formula & symmetry & system & theory & remark & result & measured \\
\hline
VN & P6$_{3}$/mmc & -3% biaxial strain in the (0001) plane & GFN1-xTB (tight binding) & - & total energy per atom referenced to zero strain 6.937 meV/atom; mean biaxial stress (tension positive) -7.509 GPa & - \\
TiO$_{2}$ & Pnma & +2% biaxial strain in the (010) plane, other dimensions held & GFN1-xTB (tight binding) & doubtful: it relaxed to a cell whose proportions differ from the given one's by over 8% & total energy per atom referenced to zero strain 6.894 meV/atom; mean biaxial stress (tension positive) 3.721 GPa & - \\
Cu$_{2}$CaSrSb$_{2}$ & P-3m1 & +2% uniaxial strain along [0001], other dimensions held & PBE+D4 & doubtful & density of states within about 0.2 eV of the Fermi energy 0.088 states/eV per atom & - \\
Al$_{3}$Ga$_{5}$P$_{4}$As$_{4}$ & R3m & - & MACE-MPA-0 (machine-learned potential) & - & G$_{H}$ 39.56 GPa; E$_{Hill}$ 101.8 GPa; elastic stiffness c11 141.6 GPa; elastic stiffness c12 55.39 GPa; elastic stiffness c13 44.07 GPa; elastic stiffness c33 147.1 GPa & - \\
SnHfSr$_{3}$O$_{7}$ & I4mm & - & revPBE & - & CBM effective mass 0.47 mₑ & - \\
NbW3 & Cmmm & +1.5% biaxial strain in the (001) plane & MACE-MPA-0 (machine-learned potential) & - & cell volume per atom 17 Å³/atom & - \\
Ga$_{2}$FeS$_{4}$ & - & free-standing 2D crystal & rSCAN & not the ground state & net spin moment 0.6 μB/atom & - \\
In$_{7}$PAs$_{3}$Sb$_{3}$ & Imm2 & -1% biaxial strain in the (001) plane & PBE & - & cell parameter a 4.451 Å; b lattice parameter 4.451 Å; lattice parameter c 44.80 Å; calculated density 5.332 g/cm³; mean distance to the closest neighbouring atom 2.711 Å; shortest As nearest-neighbour distance 2.693 Å & - \\
TiTaNb5N7 & I4mm & - & PBE & - & formation energy -1.1 eV/atom & - \\
MoSeTe & - & free-standing 2D crystal & HSE06 & - & EA 3.5 eV & - \\
L12 PtNi3 & Pm-3m & - & PBE & without LO-TO splitting & highest optical phonon frequency at Γ 246 1/cm & - \\
face-centered cubic Co & - & - & revPBE & - & elastic stiffness c12 170.9 GPa; elastic stiffness c44 135.3 GPa; largest single-site spin moment (m$_{max}$) 1.696 μ_B & C12 160 GPa (298 K), C44 92 GPa (298 K); Co (cubic close-packed (fcc), nanocrystalline, Fm-3m): ordered moment 1.8 μB (film, 21.6 nm, for Co, 300 K, SQUID magnetometry) \\
CoPd & P-6m2 & - & PBEsol & doubtful: it includes the strain energy of another functional's geometry & formation energy 0.1 eV/atom & - \\
HgZnSTe & Pmm2 & +4.5% shear strain between [100] and [001] & LDA & - & frequency of the lowest Γ-point optical mode (negative values denote imaginary frequencies) 34.49 1/cm & - \\
AgH4GaO4 & P2/m & at 3 GPa & PBE+D3(BJ) & - & longest center-to-vertex distance in the O coordination polyhedron 0.980 Å; volume change -6.679 % & - \\
cubic ZrBaO$_{3}$ & Pm-3m & - & PBEsol & without LO-TO splitting & highest optical phonon frequency at Γ 489 1/cm & highest zone-centre phonon 520 cm⁻¹ (cubic perovskite, ceramic, IR spectroscopy) \\